formula, space group, system, method, remark, result, lab value
TiGe2O6, No. 5, -, PBEsol, doubtful, harmonic mean of the directional hole effective masses 3.946 m0, -
wurtzite CdSe, -, "(10-10) surface, film 11.1 angstroms in thickness", rVV10, doubtful: it includes the strain energy of another functional's geometry, surface energy per unit area 0.40 J m⁻², -
CoNiGeSi, Pmn21, "(010) surface, 10.7 Å film", PBE, -, calculated band-gap energy 0.00 eV, -
HfCoNiSi2, No. 119, "(100) surface, film 5.5 angstroms in thickness", AM05, doubtful: it includes the strain energy of another functional's geometry, surface energy per unit area 2.79 J m⁻², -
SiGe2, No. 156, "neutral v_Ge defect (site 8 of 8), supercell of 36 atoms, under germanium-rich conditions", MACE-MPA-0 (machine-learned potential), -, ΔE_f 1.97 eV, -
rock-salt HfN, Fm-3m, -, r2SCAN, -, Poisson's ratio (Voigt–Reuss–Hill average) 0.255; longitudinal sound speed in the polycrystalline material 6.117 km s⁻¹; transverse elastic wave velocity in the polycrystal 3.510 km s⁻¹; Debye temperature from elastic wave velocities 514.6 K, "Poisson's ratio = 0.25 (cubic), Debye temperature = 421 K (B1, calorimetric, computed per mole of metal atoms only, low-temperature specific heat)"
AuBe, P213, "(001) surface, 11.6 Å film", SevenNet-l3i5 (machine-learned potential), -, surface energy per unit area 0.82 J m⁻², -
wurtzite GaP, -, "Cd_Ga defect, -0.75% biaxial strain in the (0001) plane, 1/18 doping", LDA, -, calculated widest DOS gap near the Fermi level E_F 1.150 eV; calculated energy gap between occupied and unoccupied states 0.000 eV, "GaP (wurtzite, P63mc): band gap = 2.13 eV (nanostructure, 4 K)"
FeAlGaF9, No. 156, -, LDA+U, -, net magnetic moment μ 0.42 Bohr magnetons per atom, -
La2Au2SnAs, No. 187, "(11-20) surface, film 4.7 angstroms in thickness", PBEsol, -, work function Φ 3.85 eV, -
InAs, -, "(110) film, about 9 Å thick, with P for the outermost As", WC, -, conduction band minimum below the vacuum level 4.07 eV, -
ordered CdSe0.2Te0.8, No. 8, -, r2SCAN, -, lattice parameter a 7.934 Å; cell parameter along the b axis 4.581 Å; unit cell dimension c 18.87 Å, -
Sn2SeO3, R-3m, "As substituting for Se, 1 in 4", LDA, doubtful: it includes the strain energy of another functional's geometry, substitution energy 2.25 eV, -
GeSb2Te4, No. 160, -, PBE, -, calculated widest DOS gap near the Fermi level E_F 0.263 eV; calculated energy gap between occupied and unoccupied states 0.263 eV, -
diamond cubic Sn, -, "(001) surface, 10.0 Å thick hydrogen-passivated film", PBE, -, film thickness t between the outermost non-hydrogen atom centers 8.155 Å; closest contact distance among atoms other than hydrogen 2.852 Å, -
ordered PtGe0.25Si0.75, No. 6, "Zn_Si defect (site 1 of 3), 8.33% Zn doping", PBE, -, "lattice parameter a 5.713 Å; cell parameter along the b axis 3.628 Å; unit cell dimension c 6.076 Å; doped-site bond distance d_avg, averaged over the 8 nearest neighbours 2.717 Å; relative variation of the volume per atom -0.097 %", -
ordered Sn0.75Si0.25O2, No. 148, "neutral v_O defect (next to 3 Sn), 24 atoms/cell", PBEsol, -, average nearest-neighbor outward relaxation at the defect site -0.078 Å; maximum host-atom displacement 0.236 Å, -
ScHfCN, R3m, "O substituting for N, 14.3% O", PBEsol, "doubtful: the average over energy may be far from the value at the Fermi level itself, and can even change the other way", density of states within about 0.4 eV of the Fermi energy 0.102 states/eV per atom, -
ζ-Nb4C3, -, "(11-20) surface, film 4.7 angstroms in thickness", r2SCAN, -, work function Φ 3.62 eV, -
Hf2TaNbC4, No. 12, "neutral v_Hf defect (site 1 of 3), relative to the pure elements, supercell of 32 atoms", SevenNet-l3i5 (machine-learned potential), -, ΔE_f 6.32 eV, -
WMo2S6, No. 8, -, MACE-MPA-0+D3(BJ) (machine-learned potential), -, ΔH_f -0.98 eV/atom, -
LiBr, -, "(001) film, about 14 Å thick, with Ag for the outermost Li", PBE+D3(BJ), -, conduction band minimum below the vacuum level 3.73 eV, -
YBaCuFeO5, No. 99, "N_O defect (5-fold site), 20% N doping", PBE, -, density of states within about 0.4 eV of the Fermi energy 0.264 states/eV per atom; DOS spin polarization near E_F 21.10 %; total magnetization of the cell 3.428 Bohr magnetons; largest on-site spin moment 2.796 Bohr magnetons, -
TiReS4, -, "Bi_Re defect in a sheet, doped with 25% bismuth, biaxially strained in-plane by -0.75%", PBE, "doubtful: the average over energy may be far from the value at the Fermi level itself, and can even change the other way", density of states within about 0.4 eV of the Fermi energy 0.352 states/eV per atom, -
Pb3SSe2, Immm, "(100) surface, 8.5 Å film", HSE06, -, calculated minimum direct band gap 1.782 eV, -
RhPt, No. 123, "(110) surface, film 7.7 angstroms in thickness", PBE, -, work function Φ 5.43 eV, -
SnGeSSe, No. 160, "(11-20) surface, film 4.0 angstroms in thickness", PBEsol, -, ionisation energy 4.86 eV, -
ordered Ga0.5Al0.5As, No. 156, "Be_Al defect (site 3 of 3), on 1 of 12 sublattice sites", rSCAN, doubtful: it includes the strain energy of another functional's geometry, substitution energy 1.30 eV, -
Sb2Se3, Pnma, "sheet, 1 layer", PBE+D3(BJ), -, conduction band minimum below the vacuum level 4.36 eV, Sb2Se3 (Pnma): electron affinity = 4.15 eV
ordered Sn0.25Si0.75C, No. 156, "In_Si defect (site 1 of 3), -1.5% biaxial strain in the (0001) plane (indexed on the ordered cell), 8.33% In doping", PBEsol, -, "lattice parameter a 3.147 Å; unit cell dimension c 10.74 Å; doped-site bond distance d_avg, averaged over the 4 nearest neighbours 2.118 Å; relative variation of the volume per atom 1.425 %", -
Mg3Zn3Se5O, No. 146, "neutral v_Zn defect (site 2 of 3), 24 atoms/cell", PBE+D3, doubtful, total magnetization of the cell 0.265 Bohr magnetons; largest on-site spin moment 0.097 Bohr magnetons, -
CdBeSeTe, No. 156, "(11-20) surface, film 12.5 angstroms in thickness", PBE, -, surface energy per unit area 0.20 J m⁻², -